Calculated properties

With HSE06, we obtain for Ag3FO4S (space group P-43m, No. 215) (uniaxial strain ∥ [110]: -1%) a theoretical smallest direct gap of 3.768 eV, a strain energy per atom of 0.093 meV/atom and a uniaxial stress (tension positive) of -0.214 GPa.
Calculations on silver gallium ditelluride (AgGaTe2) (space group I-42d, No. 122) (under biaxial strain of +1.5% in the (110) plane) with LDA yield a theoretical smallest direct gap of 0.170 eV. In the lab, unstrained AgGaTe2 (chalcopyrite, I-42d) shows a band gap of 1.32 eV (300 K).
With SOGGA11-X, we obtain for Be4OSe3 (space group P-43m, No. 215) (under uniaxial strain of +2% in the [110] direction, other dimensions fixed) a theoretical smallest direct gap of 4.451 eV.
Calculations on Pb4Se3Te3Zn2 (space group Cm, No. 8) (at the lattice parameters of Pb4Cd2Se3Te3) with HSE06 yield a theoretical smallest direct gap of 0.956 eV.
With HSE06, we obtain for CsF7GaLu (space group Amm2, No. 38) a theoretical smallest direct gap of 6.984 eV.
Calculations on MgS4Se2Zn5 (space group P3m1, No. 156) (under biaxial strain of +2% in the (0001) plane) with HSE06 yield a theoretical smallest direct gap of 2.734 eV.
With TPSSh, we obtain for Al2As2InP (space group Imm2, No. 44) (at p = 4 GPa) a theoretical smallest direct gap of 2.376 eV.
Calculations on double perovskite strontium aluminum tantalate with r²SCAN+D3(BJ) yield a theoretical smallest direct gap of 4.198 eV.
With rVV10, we obtain for ordered In0.5Ga0.5S (space group R3m, No. 160) (under uniaxial strain of +1% in the [0001] direction, other dimensions fixed) a theoretical smallest direct gap of 0.641 eV.
With HSE06, we obtain for Ca3S2SrTe2 (space group Cmmm, No. 65) (under biaxial strain of -1.5% in the (001) plane) a theoretical smallest direct gap of 2.591 eV.
Calculations on scheelite-type hafnium(IV) silicate (under biaxial strain of +1.2% in the (110) plane) with HSE12s yield a theoretical smallest direct gap of 7.049 eV.
Calculations on ordered ZnS0.75Se0.25 (space group P-4m2, No. 115) (at p = 4 GPa) with DD-r²SCANH+SOC yield a theoretical smallest direct gap of 3.683 eV.
Calculations on polar orthorhombic hafnium dioxide (space group Pca2_1, No. 29) (under biaxial strain of -1% in the (100) plane) with HSE06 yield a theoretical smallest direct gap of 6.324 eV. In the lab, unstrained HfO2 (monoclinic, P21/c) shows a smallest direct gap of 5.61 eV (powder, 300 K, diffuse reflectance).
Calculations on Al4AsP3 (space group P3m1) with HSE06@PBE yield a theoretical smallest direct gap of 2.803 eV.
With HSE06, we obtain for CaO7Sn2Zr (space group C2, No. 5) (at the lattice parameters of CaZrTi2O7) a theoretical smallest direct gap of 4.764 eV.
With HSE06, we obtain for Ge4SiSn (space group Imm2, No. 44) (at p = 1.5 GPa) a theoretical smallest direct gap of 0.616 eV.
With HSE06, we obtain for CdO6Sr2Zn3 (space group C2, No. 5) a theoretical smallest direct gap of 2.467 eV.
With HSE06, we obtain for ordered Ga0.25Al0.75N (space group P-43m, No. 215) (under biaxial strain of +0.75% in the (111) plane) a theoretical smallest direct gap of 4.589 eV. Experiment gives Ga0.25Al0.75N (alloy, wurtzite, P63mc) a band gap of 5.25 eV (film, 300 K, deep-UV photoluminescence).
With HSE06, we obtain for Y6C3Se2S (space group C2/m) (+1% biaxial strain in the (001) plane) a theoretical smallest direct gap of 0.886 eV.
Calculations on AsBiTe3 (space group P2_1/m, No. 11) with HSE06 yield a theoretical smallest direct gap of 1.152 eV.
Calculations on CaNa2SSnTe3 (space group Cm, No. 8) (under biaxial strain of +1% in the (100) plane) with B3LYP yield a theoretical smallest direct gap of 2.265 eV.
Calculations on Hg2Te2Se3S (space group Cm) (+1.5% biaxial strain in the (001) plane) with EV93 yield a theoretical smallest direct gap of 0.750 eV.
With HSE06, we obtain for Be3HgTe4 (space group P-43m, No. 215) a theoretical smallest direct gap of 1.770 eV.
With HSE06, we obtain for BaCa2O2S2Sr (space group P3m1, No. 156) (at the lattice parameters of BaSrCd2O2S2) a theoretical smallest direct gap of 4.746 eV.